Computed values

| Crystal | Symmetry | System | measured | Functional | Result |
|---|---|---|---|---|---|
| GeSi8C3 | P3m1 | - | - | r²SCAN | lattice constant a 3.427 Å; c-axis length 17.67 Å; ρ 3.080 g/cm³; mean nearest-neighbour (NN) spacing 2.042 Å |
| Ag3AuCd2O8 | P-1 | -1.2% biaxial strain in the (010) plane | - | r²SCAN | lattice constant a 5.829 Å; lattice parameter b 5.937 Å; c-axis length 6.432 Å; ρ 8.375 g/cm³; mean nearest-neighbour (NN) spacing 2.051 Å; smallest first-neighbour distance of silver 1.996 Å |
| Nb3MoN4 | P-6m2 | - | - | r²SCAN | lattice constant a 2.954 Å; c-axis length 11.12 Å; ρ 8.507 g/cm³; mean nearest-neighbour (NN) spacing 2.191 Å; smallest first-neighbour distance of molybdenum 2.172 Å; maximum first-shell Mo–neighbour separation r_max 2.172 Å |
| BaPdAgBiSb | Pma2 | at 4.5 GPa | - | r²SCAN | lattice constant a 6.746 Å; lattice parameter b 11.03 Å; c-axis length 6.763 Å; ρ 9.004 g/cm³; mean nearest-neighbour (NN) spacing 2.875 Å; smallest first-neighbour distance of palladium 2.609 Å |
| WMoIr2Co4 | Amm2 | - | - | GGA-PBEsol | lattice constant a 4.141 Å; lattice parameter b 5.263 Å; c-axis length 9.062 Å; ρ 15.13 g/cm³; mean nearest-neighbour (NN) spacing 2.540 Å; smallest first-neighbour distance of iridium 2.555 Å |
| SnInBiTe4 | - | ultrathin sheet | - | GGA-PBEsol | lattice constant a 4.319 Å; mean nearest-neighbour (NN) spacing 3.016 Å; thickness between the outermost atoms 10.83 Å; smallest first-neighbour distance of bismuth 3.030 Å; maximum first-shell Bi–neighbour separation r_max 3.233 Å |
| Ti4SnS10 | C2/m | +2.4% biaxial strain in the (001) plane | - | HSE06+D3 | lattice constant a 13.48 Å; lattice parameter b 3.529 Å; c-axis length 13.27 Å; ρ 3.318 g/cm³; mean nearest-neighbour (NN) spacing 2.404 Å; smallest first-neighbour distance of titanium 2.345 Å |
| In5GaP4Sb2 | Cm | -1.6% biaxial strain in the (001) plane | - | r²SCAN | lattice constant a 15.65 Å; lattice parameter b 4.187 Å; c-axis length 10.31 Å; ρ 5.166 g/cm³; mean nearest-neighbour (NN) spacing 2.532 Å; smallest first-neighbour distance of gallium 2.370 Å |
| PdCo3SiGe3 | Cm | -0.8% biaxial strain in the (100) plane | - | r²SCAN | lattice constant a 11.74 Å; lattice parameter b 3.561 Å; c-axis length 5.388 Å; ρ 8.213 g/cm³; mean nearest-neighbour (NN) spacing 2.313 Å; smallest first-neighbour distance of cobalt 2.215 Å |
| CaV2O6 | C2/m | -0.5% uniaxial strain along [010] | CaV2O6 (C2/m): a = 10.049, b = 3.671, c = 7.033 Å (powder XRD, on the paper's own axes) | r²SCAN | lattice constant a 10.12 Å; lattice parameter b 3.624 Å; c-axis length 7.161 Å; ρ 3.093 g/cm³; mean nearest-neighbour (NN) spacing 1.780 Å; smallest first-neighbour distance of calcium 2.330 Å |
| Ge2N2O | Imm2 | -1% biaxial strain in the (100) plane | - | GGA-PBEsol | lattice constant a 3.074 Å; lattice parameter b 9.139 Å; c-axis length 4.830 Å; ρ 4.632 g/cm³; mean nearest-neighbour (NN) spacing 1.791 Å; smallest first-neighbour distance of oxygen 1.765 Å |
| In4SbSe3 | I4/mmm | +1% biaxial strain in the (001) plane | - | r²SCAN | lattice constant a 5.985 Å; c-axis length 11.69 Å; ρ 6.487 g/cm³; mean nearest-neighbour (NN) spacing 2.909 Å; smallest first-neighbour distance of selenium 2.868 Å; maximum first-shell Se–neighbour separation r_max 2.993 Å |
| BaTiS3 | P3m1 | - | - | r²SCAN | lattice constant a 4.359 Å; c-axis length 7.211 Å; ρ 3.937 g/cm³; mean nearest-neighbour (NN) spacing 2.589 Å |
| K2PdF3Cl | Amm2 | - | - | HSE | lattice constant a 3.657 Å; lattice parameter b 9.734 Å; c-axis length 8.158 Å; ρ 3.169 g/cm³; mean nearest-neighbour (NN) spacing 2.235 Å |
| NbW3Se7Te | P3m1 | -3% uniaxial strain along [1-100] | - | r2SCAN+D3(BJ) | lattice constant a 3.287 Å; c-axis length 26.55 Å; ρ 8.691 g/cm³; mean nearest-neighbour (NN) spacing 2.543 Å; smallest first-neighbour distance of niobium 2.544 Å; maximum first-shell Nb–neighbour separation r_max 2.797 Å |
| Pt2Al3 | P63/mmc | at 3 GPa | Pt2Al3 (phase not stated) at ambient pressure: density 9.862 g/cm³ (phase stable below 1794 K, X-ray) | r²SCAN | lattice constant a 3.881 Å; c-axis length 12.75 Å; ρ 9.409 g/cm³; mean nearest-neighbour (NN) spacing 2.496 Å; smallest first-neighbour distance of aluminum 2.460 Å; maximum first-shell Al–neighbour separation r_max 2.729 Å |
| TiMnTe4 | C2/m | at 8 GPa | - | r2SCAN+rVV10 | lattice constant a 13.49 Å; lattice parameter b 3.700 Å; c-axis length 6.317 Å; ρ 7.288 g/cm³; mean nearest-neighbour (NN) spacing 2.665 Å; smallest first-neighbour distance of titanium 2.693 Å |
| Co4Ag3Al | Cm | spins ferromagnetic | - | r²SCAN | lattice constant a 9.246 Å; lattice parameter b 2.866 Å; c-axis length 8.843 Å; ρ 8.814 g/cm³; mean nearest-neighbour (NN) spacing 2.507 Å; conventional unit cell angle β 109.5 ° |
| Pd6MnNiS8 | P2/m | - | - | r²SCAN | lattice constant a 6.386 Å; lattice parameter b 6.609 Å; c-axis length 6.527 Å; ρ 6.085 g/cm³; mean nearest-neighbour (NN) spacing 2.307 Å; conventional unit cell angle β 92.36 ° |
| TaMo6Cr | C2/m | Cmmm order | - | r²SCAN | lattice constant a 6.269 Å; lattice parameter b 8.879 Å; c-axis length 4.431 Å; ρ 10.89 g/cm³; mean nearest-neighbour (NN) spacing 2.697 Å |
| Nb2WReS8 | Pmm2 | Pmm2 order with 0% unlike pairs | - | r2SCAN+rVV10 | lattice constant a 3.286 Å; lattice parameter b 12.09 Å; c-axis length 5.617 Å; ρ 6.046 g/cm³; mean nearest-neighbour (NN) spacing 2.426 Å |
| CrPt6Cu | Fm-3m | at 4 GPa | - | GGA-PBEsol | lattice constant a 7.656 Å; ρ 19.04 g/cm³; mean nearest-neighbour (NN) spacing 2.707 Å; smallest first-neighbour distance of chromium 2.707 Å; maximum first-shell Cr–neighbour separation r_max 2.707 Å; volume strain εV -1.468 % |
| C28H20N2O2S2 | P21/c | at 1 GPa | C28H20N2O2S2 (P21/c): a = 5.572 Å (single crystal, 123 K, single-crystal X-ray diffraction, on the paper's own axes) | r2SCAN+D3(BJ) | lattice constant a 5.405 Å; lattice parameter b 11.14 Å; c-axis length 16.83 Å; ρ 1.607 g/cm³; mean nearest-neighbour (NN) spacing 1.172 Å; smallest first-neighbour distance of carbon 1.078 Å |
| Cd3AsCl3 | Pm | - | - | r²SCAN | lattice constant a 7.025 Å; lattice parameter b 4.486 Å; c-axis length 7.030 Å; ρ 3.938 g/cm³; mean nearest-neighbour (NN) spacing 2.551 Å; conventional unit cell angle β 99.26 ° |